DFT results

compound; space group; system; functional; remark; result; experiment
NbTi2SiC4; P3m1; (11-20) surface, 8.1 Å film; WC; -; vacuum work function 3.5 eV; -
Zn₂PtPd₃; P4/mmm; -; r²SCAN; -; "c33 210.1 GPa; c44 93.85 GPa; Voigt-Reuss-Hill Poisson ratio ν_VRH 0.348; polycrystalline longitudinal sound velocity 4.595 km/s; transverse wave speed c_T in a polycrystalline solid 2.221 km/s; elastic Debye temperature θ_D 306.4 K"; -
MoGeSi; P4/mmm; -; TM; -; mean density of states in a window of roughly ±0.2 eV centred on E_F 0.120 states/eV per atom; -
CoPdSi; P4/nmm; (100) surface, 10.5 Å film; PBEsol; -; magnetic moment 0.1 μ_B/atom; -
BiF3; Pnma; (100) surface, 16.3 Å film; r²SCAN+D4; -; theoretical E_g^dir 4.833 eV; -
rhombohedral AlLaO₃; -; point defect Mo_Al, sublattice concentration 1/8; r²SCAN; -; total spin moment per cell 3 μB; -
CuAu-I-type MnPt; -; point defect Al_Pt, sublattice concentration 1/16; HSE06; doubtful: the run may have ended in a false, metastable or unconverged electronic or spin state; "mean density of states in a window of roughly ±0.4 eV centred on E_F 0.246 states/eV per atom; highest spin magnetic moment among all atomic sites 4.404 μB"; -
Pt₃S₂TeSe₃; -; two-dimensional crystal; HSE06; -; theoretical E_gap 1.5 eV; -
CuYSe₂(112̄0) slab; P3m1; t_film = 4.0 Å; r²SCAN; -; VBM depth below vacuum 5.2 eV; -
ZnNiRuSc(110) slab; F4̄3m; t_film = 8.6 Å; PBEsol; -; mean density of states in a window of roughly ±0.2 eV centred on E_F 0.766 states/eV per atom; -
ZnK₂Te₂; C2/c; point defect Cuᵢ⁰, 30-atom simulation cell, with respect to the elemental phases; r²SCAN; -; formation energy E_f 2.4 eV; -
GaAgTe₂(010) slab; P2₁/c; t_film = 8.2 Å; BEEF-vdW; doubtful: it includes the strain energy of another functional's geometry; specific surface energy 0.2 J m⁻²; -
WTi₂C₂; R3m; point defect Nb_Ti (3-fold site), sublattice concentration 1/14; BEEF-vdW; -; substitution energy 0.2 eV; -
Al₄CuIr₃; P4/mmm; -; PBEsol; -; "c33 275.6 GPa; c44 130.3 GPa; Voigt-Reuss-Hill Poisson ratio ν_VRH 0.283; polycrystalline longitudinal sound velocity 5.493 km/s; transverse wave speed c_T in a polycrystalline solid 3.023 km/s; elastic Debye temperature θ_D 424.1 K"; -
CoScCs₂Br₆(101̄0) slab; P3̄m1; t_film = 13.1 Å; PBEsol; -; specific surface energy 0.1 J m⁻²; -
In₂ScS₄; Imma; -; LDA; -; mean density of states in a window of roughly ±0.4 eV centred on E_F 0.400 states/eV per atom; -
CoRu₅; P3̄m1; point defect Cu_Co, Cu doping level: 12.5%; PBEsol; -; "unit-cell edge length a 2.674 angstrom; lattice constant c 25.03 angstrom; mean dopant-site bond length (CN = 12) 2.619 angstrom; relative change in volume per atom 0.238 %"; -
Ti₂FeLiO₆; R3; -; r²SCAN; "not the ground state; doubtful"; CBM effective mass 3.44 m0; -
NiCoTa(100) slab; I4mm; t_film = 6.2 Å; PBEsol; -; "avg. NN distance r_NN 2.433 angstrom; slab thickness between the outermost nuclei 4.506 angstrom; min. internuclear distance 2.359 angstrom"; -
Ni₄PtZr; F4̄3m; point defect Va_Ni⁰, 24-atom host supercell; LDA; -; "mean density of states in a window of roughly ±0.4 eV centred on E_F 1.224 states/eV per atom; total spin moment per cell 0.013 μB; highest spin magnetic moment among all atomic sites 0.002 μB"; -
Sc₃As₂Te; P6₃/mmc; point defect Te_Sc⁰ (next to 3 As and 3 Te), 48-atom simulation cell, with respect to the elemental phases; r²SCAN+D3(BJ)+SOC; doubtful: it includes the strain energy of another functional's geometry; formation energy E_f 5.1 eV; -
Co3CuAl4; P4/mmm; neutral Cu-on-Al antisite (8-fold site), 32-atom cell; LDA; -; mean density of states in a window of roughly ±0.4 eV centred on E_F 0.454 states/eV per atom; -
NiPdFeMn(112̄0) slab; P3m1; t_film = 3.8 Å; HSE06; -; "mean density of states in a window of roughly ±0.2 eV centred on E_F 0.213 states/eV per atom; degree of spin polarisation around E_F -8.66 %; highest spin magnetic moment among all atomic sites 4.147 μB"; -
Pt₃Co; Pmmm; -; PBEsol+SOC; -; "mean density of states in a window of roughly ±0.2 eV centred on E_F 1.234 states/eV per atom; highest spin magnetic moment among all atomic sites 1.945 μB; maximum absolute m_orb over all atomic sites 0.063 μB"; Pt3Co (Pm-3m): ordered moment 1.64 μB (for Co, polarized neutron diffraction)
La₂Sr(101̄0) slab; P3̄m1; t_film = 16.4 Å; PBEsol; -; mean density of states in a window of roughly ±0.2 eV centred on E_F 1.515 states/eV per atom; -
Sn4SiGe3; P3m1; -; AM05; -; mean density of states in a window of roughly ±0.4 eV centred on E_F 0.048 states/eV per atom; -
Al₃AgNiPt; P3m1; -; PBEsol; -; mean density of states in a window of roughly ±0.4 eV centred on E_F 0.361 states/eV per atom; -
RuH; Fm-3m; (110) surface, 9.8 Å film; HISS; -; theoretical E_gap 0.0 eV; -
Zn₂Ni₃Ti(101̄0) slab; P3̄m1; t_film = 10.6 Å; HSE06; -; mean density of states in a window of roughly ±0.2 eV centred on E_F 0.452 states/eV per atom; -
Al₄Zn₃Sr₂Si; P4̄m2; point defect Znᵢ⁰, 30-atom host supercell; r²SCAN; -; maximum host-atom displacement 0.435 angstrom; -
LaY2Sc3O9; P1; Ca substituting for Y (site 1 of 2), 1 in 4; r²SCAN0; -; "theoretical widest DOS gap near the Fermi level E_F 3.329 eV; theoretical ε(lowest unoccupied) − ε(highest occupied) 2.656 eV; total spin moment per cell 1 μB; highest spin magnetic moment among all atomic sites 0.674 μB"; -
La₃Si₂C₂(100) slab; I4/mmm; t_film = 3.8 Å; HSE06; -; mean density of states in a window of roughly ±0.2 eV centred on E_F 0.714 states/eV per atom; -